We ran MS1 on Na2 O4 P1 Tl1 (I4̄2m) and found that its effective mass of electrons is 0.67 m_e.
We ran WC on Br5 Cl1 Rb2 Zr1 (I4mm) and found that its calculated direct band gap is 2.738 eV.
When Ge2 Ni2 Pd1 Ti1 (P4mm) is calculated with r²SCAN, the calculated E_gap is 0.00 eV.
When Fe1 Sn2 (Fddd) (collinear AFM, moments changing sign from one (010) plane to the next) is calculated with HSE06, the atomic volume is 20.7 Å³/atom. In experiments on Fe1 Sn2 (I4/mcm), the volume is 18.92 Å³/atom (295 K, diffraction).
When InY2Pd3 (P4/mmm) is calculated with LDA, the formation energy per atom is -0.78 eV atom⁻¹.
When Fe1 Mn4 Ni4 Pt1 (P4mm) is calculated with PBEsol, the atomic volume is 12.1 Å³/atom.
We ran r²SCAN on Hf6 Pt1 Sn1 (P3) and found that its density of electronic states g(E) within roughly 0.4 eV on either side of the Fermi level is 0.780 states/eV per atom and its energy per atom referenced to the P3̄ atomic arrangement is 0.236 meV/atom.
When Cs3Na3As2 (P3m1) is calculated with MACE-MPA-0 (machine-learned potential), the formation energy per atom is -0.32 eV atom⁻¹.
We ran r²SCAN on Bi1 Cs1 Na2 (Pmmn) and found that its atomic volume is 41.0 Å³/atom.
When Hg1 Pb3 Se2 Te2 (Cmmm) (biaxial ε∥ = -1.2%, (010) plane) is calculated with r²SCAN, the mean in-plane stress (negative in compression) is -1.762 GPa.
We ran r²SCAN on LuCuO3 (Pm-3m) (on the lattice of LaCuO3) and found that its isotropic Poisson ratio (VRH) is 0.286, its polycrystalline P-wave velocity is 5.198 km s⁻¹, its aggregate shear-wave velocity VS is 2.847 km s⁻¹ and its θD^el is 420.5 K.
When ordered GeS₀.₅Se₀.₅ (Pmn2₁) is calculated with LDA (remark: doubtful: it relaxed to a cell whose proportions differ from the given one's by over 8%), the calculated direct band gap is 0.836 eV. When GeS0.5Se0.5 (alloy, Pnma) is measured, the smallest direct gap is 1.38 eV (polarised absorption and photoreflectance).